{"compound": "KAgC2", "space_group": "P4/mmm", "system": "-0.75% biaxial strain in the (110) plane", "observed": "unstrained KAgC2 (P4/mmm): highest zone-centre phonon = 1963 cm⁻¹ (Raman)", "method": "PET-OMat-S (machine-learned potential)", "remark": "without LO-TO splitting", "top zone-centre optical mode [cm⁻¹]": 1984}